- B2 AuMg (space group Pm-3m), +1.2% uniaxial strain along [001]: revPBE+D3(BJ) volume 17 Å³ per atom [measured: unstrained AuMg (Pm-3m): volume 17.48 Å³/atom (diffraction)]
- AsSbSe₂Te, freestanding sheet: LDA (remark: doubtful) ionization potential 5.4 eV
- tetragonal NiAgRu₂ (space group P4mm, #99): SevenNet-0 (machine-learned potential) bulk modulus 190 GPa
- rhombohedral NbSiC₂ (space group R3m, #160): LDA (VWN) density of states within about 0.2 eV of the Fermi level 0.472 states/eV per atom, mean Fermi velocity 3.338 10⁵ m/s
- orthorhombic PbBi₂HfO₆ (space group Pmm2, #25): PBEsol mean electron mass 0.59 electron masses
- monoclinic ordered InGa₀.₅Al₀.₅O₃ (space group Cm, #8), biaxially strained by +3% in the (001) plane: mBJ calculated band gap 3.1 eV
- trigonal ordered AlSe₀.₇₅S₀.₂₅ (space group P3m1, #156): PBE+D3(BJ) (remark: without LO-TO splitting) top optical phonon 471 cm⁻¹
- cubic Fe₃AlB (space group Pm3̄m, #221), in the unit cell of Ti₃AlB: PBE net moment 1.4 μB per atom
- W₃S₅Se, freestanding sheet, +1.5% uniaxial strain along the shortest lattice vector: HSE06@PBE (remark: doubtful) ionization potential 5.7 eV
- rhombohedral ordered NiGe₀.₂₅Si₀.₇₅ (space group R3, #146), biaxially strained by -3% in the (0001) plane: PET-OMat-S (machine-learned potential) volume 12 Å³ per atom
- tetragonal Hf₂ZrSiO₈ (space group I4̄m2, #119), biaxially strained by -1.5% in the (001) plane: PBEsol volume 12 Å³ per atom
- rhombohedral Zn₃InAlO₆ (space group R3m, #160), biaxially strained by -1% in the (0001) plane: r2SCAN lattice constant a 3.220 Å, lattice constant c 41.71 Å, density 5.772 g/cm³, mean distance to the nearest neighbour 1.950 Å, shortest distance from O to its first shell of neighbours 1.859 Å, longest distance from O to its first shell of neighbours 2.172 Å
- monoclinic ordered In₀.₅Al₁.₅O₃ (space group Cm, #8): MACE-MPA-0 (machine-learned potential) (remark: without LO-TO splitting) top optical phonon 799 cm⁻¹
- trigonal YScAlN₃ (space group P3m1, #156): PBE (remark: doubtful: it includes the strain energy of another functional's geometry) energy of formation -1.5 eV per atom
- rhombohedral Sc₅AlN₆ (space group R32, #155): PBEsol lowest optical phonon at the zone centre (negative if imaginary) 54.63 cm⁻¹, mean electronic relative permittivity 7.376, long-wavelength refractive index (mean over directions) 2.716
- B1 magnesium selenide: r2SCAN mean electron mass 0.30 electron masses
- trigonal Ir₃Co₇ (space group P3m1, #156), pressure: 2.5 GPa: PET-OMat-S (machine-learned potential) volume 12 Å³ per atom
- orthorhombic Pb₂ScNbO₆ (lead scandium niobate) (space group Amm2, #38): PBEsol hole mass (harmonic mean over directions) 0.573 m_e, shear modulus (Hill average) 48.79 GPa, Young's modulus (Hill average) 127.3 GPa, Poisson's ratio (Hill average) 0.304, longitudinal speed of sound in a polycrystal 4.698 km/s
- hexagonal ordered W₀.₂₅Mo₀.₇₅S₂ (space group P6̄m2, #187), biaxially strained by -0.5% in the (0001) plane: PBE+D3(BJ) strain normal to the (0001) plane 0.172 %
- hexagonal LaSb₂As₃ (space group P6̄m2, #187), biaxially strained by +0.75% in the (101̄0) plane: LDA volume 25 Å³ per atom
- trigonal ScTaInC (space group P3m1, #156), 33% unlike-species pairs, P3m1 ordering: SevenNet-l3i5 (machine-learned potential) energy of formation -0.6 eV per atom
- rhombohedral MoCu₅ (space group R3̄c, #167), biaxially strained by -1.5% in the (0001) plane: LDA lattice constant a 4.346 Å, lattice constant c 25.58 Å, density 9.850 g/cm³, mean distance to the nearest neighbour 2.486 Å, shortest distance from Cu to its first shell of neighbours 2.463 Å, longest distance from Cu to its first shell of neighbours 2.593 Å
- Y₂CdS₄ thiospinel, pressure: 0.5 GPa: r2SCAN (remark: without LO-TO splitting) top optical phonon 339 cm⁻¹
- Ge2SiN4 (space group I-42d), -3% uniaxial strain along [100]: PBE energy relative to the unstrained cell 5.676 meV/atom, uniaxial stress, positive in tension -5.421 GPa